With r2SCAN meta-GGA, we obtain for monoclinic thallium lithium magnesium oxide (TlLiMg3O4) in Cm (remark: without LO-TO splitting) a highest zone-center phonon of 627 cm⁻¹.
With r2SCAN meta-GGA, we obtain for trigonal Mg3Cd3Se2Te4 in P3m1 (remark: without LO-TO splitting) a highest zone-center phonon of 302 cm⁻¹.
With r2SCAN meta-GGA, we obtain for HfTiRuPtSb2 in Cc (+0.8% uniaxial strain along [010]) (remark: without LO-TO splitting) a highest zone-center phonon of 253 cm⁻¹.
Calculations on tetragonal MgIn2Se4 (magnesium indium selenide) in I-42m (+1.6% biaxial strain in the (110) plane) with DFT (PBEsol) (remark: without LO-TO splitting) yield a highest zone-center phonon of 273 cm⁻¹.
With HSE06 hybrid DFT, we obtain for rhombohedral intermetallic La2CoSn in R3m (+1.6% biaxial strain in the (11-20) plane) (remark: without LO-TO splitting) a highest zone-center phonon of 189 cm⁻¹.
Calculations on tetragonal RbCl2F in P4/mmm (+0.5% uniaxial strain along [100]) with HSE06 hybrid DFT (remark: without LO-TO splitting) yield a highest zone-center phonon of 496 cm⁻¹.
With DFT (PBEsol), we obtain for orthorhombic manganese cobalt boride (Mn2CoB2) in Cmmm (remark: without LO-TO splitting) a highest zone-center phonon of 828 cm⁻¹.
Calculations on trigonal hafnium zirconium oxide (Hf2Zr2O) in P-3m1 with HSE06 hybrid DFT (remark: without LO-TO splitting) yield a highest zone-center phonon of 429 cm⁻¹.
Calculations on rhombohedral yttrium lead tin oxide (Y2PbSnO6) in R-3 with r2SCAN meta-GGA (remark: without LO-TO splitting) yield a highest zone-center phonon of 641 cm⁻¹.
Calculations on cubic Be4Se3O in P-43m with DFT-LDA (remark: without LO-TO splitting) yield a highest zone-center phonon of 657 cm⁻¹.
With PET-OMat-S (machine-learned potential), we obtain for Ti3TaC2As2 in P3m1 (remark: without LO-TO splitting) a highest zone-center phonon of 603 cm⁻¹.
Calculations on trigonal rubidium copper selenide (RbCu3Se2) in P-3m1 with DFT-LDA (remark: doubtful: it relaxed to a cell whose proportions differ from the given one's by over 8%; without LO-TO splitting) yield a highest zone-center phonon of 367 cm⁻¹.
Calculations on Pb2ZnO2I2 in C2/m (on the lattice of Pb2CdO2I2) with r2SCAN+rVV10 (remark: without LO-TO splitting) yield a highest zone-center phonon of 423 cm⁻¹.
With DFT (PBEsol), we obtain for trigonal rubidium yttrium scandium sulfide (Rb2YScS4) in P-3m1 (remark: without LO-TO splitting) a highest zone-center phonon of 334 cm⁻¹.
With r2SCAN meta-GGA, we obtain for orthorhombic Cd4S3Te in Amm2 (remark: without LO-TO splitting) a highest zone-center phonon of 277 cm⁻¹.
Calculations on wurtzite-stannite Cu2CdSiS4 (-1.5% uniaxial strain along [010]) with r2SCAN meta-GGA (remark: without LO-TO splitting) yield a highest zone-center phonon of 521 cm⁻¹.
With MACE-MPA-0 (machine-learned potential), we obtain for orthorhombic Nb3Ir2NiZnAl2 in Amm2 (remark: without LO-TO splitting) a highest zone-center phonon of 283 cm⁻¹.
Calculations on monoclinic GeSi3C6 in Cm (at 10 GPa) with PET-OMat-S (machine-learned potential) (remark: without LO-TO splitting) yield a highest zone-center phonon of 1072 cm⁻¹.
Calculations on orthorhombic Pb2Ge3SeTe4 in Imm2 with PET-OMat-S (machine-learned potential) (remark: without LO-TO splitting) yield a highest zone-center phonon of 166 cm⁻¹.
Calculations on orthorhombic intermetallic TiAu5 in Cmmm with CHGNet 0.3.0 (machine-learned potential) (remark: without LO-TO splitting) yield a highest zone-center phonon of 144 cm⁻¹.
Calculations on rhombohedral lanthanum gold germanide (LaAuGe2) in R-3m with HSE06 hybrid DFT (remark: without LO-TO splitting) yield a highest zone-center phonon of 185 cm⁻¹.
With DFT (PBEsol), we obtain for cubic intermetallic MgTiRhGa in F-43m (remark: without LO-TO splitting) a highest zone-center phonon of 341 cm⁻¹.
Calculations on tetragonal intermetallic Hf2Pd3Ag in P4mm (+0.5% uniaxial strain along [001]) with r2SCAN meta-GGA (remark: without LO-TO splitting) yield a highest zone-center phonon of 184 cm⁻¹.
Calculations on rock salt sodium bromide in Fm-3m with PET-OMAD-S (machine-learned potential) (remark: without LO-TO splitting) yield a highest zone-center phonon of 135 cm⁻¹. As measured, NaBr (Fm-3m) has a highest zone-centre phonon of 135 cm⁻¹ (film, far-infrared transmission).
With r2SCAN meta-GGA, we obtain for B2 TiRu in Pm-3m (-4.5% uniaxial strain along [111], other dimensions held) (remark: without LO-TO splitting) a highest zone-center phonon of 272 cm⁻¹.
Calculations on hexagonal intermetallic Ti2RhPtGa2 in P-6m2 with HSE06 hybrid DFT (remark: without LO-TO splitting) yield a highest zone-center phonon of 307 cm⁻¹.
With DFT (PBEsol), we obtain for PdZr2 in I4/mcm (remark: without LO-TO splitting) a highest zone-center phonon of 243 cm⁻¹.
Calculations on BaSnV2O8 in P-3m1 with HSE06 hybrid DFT (remark: without LO-TO splitting) yield a highest zone-center phonon of 1005 cm⁻¹.
With MACE-MPA-0 (machine-learned potential), we obtain for cubic niobium rhodium tin antimonide (Nb4Rh4Sn3Sb) in P-43m (remark: without LO-TO splitting) a highest zone-center phonon of 217 cm⁻¹.
With MACE-MPA-0 (machine-learned potential), we obtain for Pb2TiSiO6 in P4/mmm (remark: without LO-TO splitting) a highest zone-center phonon of 687 cm⁻¹.
Calculations on monoclinic lead tin mercury sulfide (Pb2Sn2HgS5) in Cm (-0.75% biaxial strain in the (010) plane) with HSE06 hybrid DFT (remark: without LO-TO splitting) yield a highest zone-center phonon of 348 cm⁻¹.
With r2SCAN meta-GGA, we obtain for rhombohedral InGaPSb in R3m (remark: without LO-TO splitting) a highest zone-center phonon of 319 cm⁻¹.